10^18.65 cm⁻³ Na-doped SnSe from growth at 300 °C and anion share 1; HSE (33% exact exchange) defect energies in mass action; log10 of the holes per cm³ 18.65; log10 of the compensating charge per cm³ 12.84; log10 of the solubility per cm³ 18.76; supersaturation -0.0255 eV
cubic GaN crystal with 10^15.5 magnesium atoms per cubic centimeter, grown at 900 °C and anion share 1 in a hydrogen ambient of 10^−1 bar and subsequently heat-treated at 900 °C; HSE (33% exact exchange) (remark: hydrogen from H2 or its compound with the anion, whichever gives it the lower chemical potential); acceptor level 0.351 eV
InHf2Te4 in R3m; r2SCAN+rVV10; net moment 0.03 μB per atom
LuCdO(BO3) in Pnma; r²SCAN; energy of formation -2.72 eV per atom
potassium orthogermanate (K4GeO4) in No. 2; HSE; calculated band gap 4.54 eV
Th2Na3KP4 in No. 164; r2SCAN+rVV10; density 4.42 g/cm³; energy above competing phases 37 meV/atom; cohesive energy 4.10 eV/atom
MoNaKO4 in No. 63; r²SCAN; energy of formation -2.23 eV per atom
h-boron nitride; the study of doping limits (r2SCAN+rVV10, against HSE06's band edges); p-type doping limit above the valence-band top -0.79 eV; n-type doping limit below the conduction-band bottom -1.22 eV
Mo2O5Cl2 in No. 12, (0 0 1) surface plane; HSE06, with the vacuum from r2SCAN+rVV10; ionisation energy by HSE06 8.93 eV; electron affinity by HSE06 at the most stable face 5.87 eV
Al3AuIr5Zr in No. 123, (1 1 3) surface plane; r²SCAN; surface energy 2.38 J/m²
barium bromate (Ba(BrO3)2) in No. 15; r²SCAN; volume 18.2 Å³ per atom [experimental value: volume = 17.99 Å³/atom (diffraction)]
Na2ZrS3 in C2/m; r2SCAN+rVV10; density 3.12 g/cm³; cohesive energy 4.64 eV/atom
Rh7Si6Te8 in No. 14, (1 0 0) surface plane; RPBE; adsorption energy of O by RPBE 0.60 eV; adsorption energy of CO by RPBE -0.95 eV; adsorption energy of O less that of CO by RPBE 1.55 eV
rubidium magnesium fluoride (RbMgF3) in No. 194; r²SCAN; volume 15.9 Å³ per atom
hexagonal americium sesquioxide; r²SCAN; largest atomic moment 5.37 μB; magnetisation 0.00 T; lead of parallel spins over the best other order -6 meV per magnetic atom
NV⁻ in (−2, +2, +2)%-strained diamond with a back-site germanium impurity; PBE (216 sites); zero-field splitting D 2158 MHz; dipolar coupling b of ¹³C at C1 24.9 MHz
Pd9TcCAs in No. 25; r²SCAN; volume 14.8 Å³ per atom
ZrNa2Br6 in No. 148, (0001) surface plane, against: CdTe; HSE06, with the vacuum from r2SCAN+rVV10; ionisation energy by HSE06 7.89 eV; electron affinity by HSE06 4.05 eV
BiTiO3Cl in C2/m, (001) surface; HSE06, with the vacuum from r2SCAN+rVV10; ionisation energy by HSE06 7.57 eV; electron affinity by HSE06 at the most stable face 3.79 eV
OsY2 in No. 140; GGA-PBE; volume 24.6 Å³ per atom
10^18.8 cm⁻³ Be-doped GaP from growth at 900 °C and anion share 0; HSE (33% exact exchange) defect and phase energies in mass action; log10 of the solubility per cm³ 18.53; supersaturation 0.0789 eV
CaRu2B2 in Fddd, (110) surface; r²SCAN; work function 4.33 eV
Cu4Dy3Ge4 in No. 71; r²SCAN (remark: 4f moments left out); net moment 0.00 μB per atom
Cs2SiF6 in Fm-3m; r²SCAN; density 3.86 g/cm³; energy above competing phases -89 meV/atom; cohesive energy 4.69 eV/atom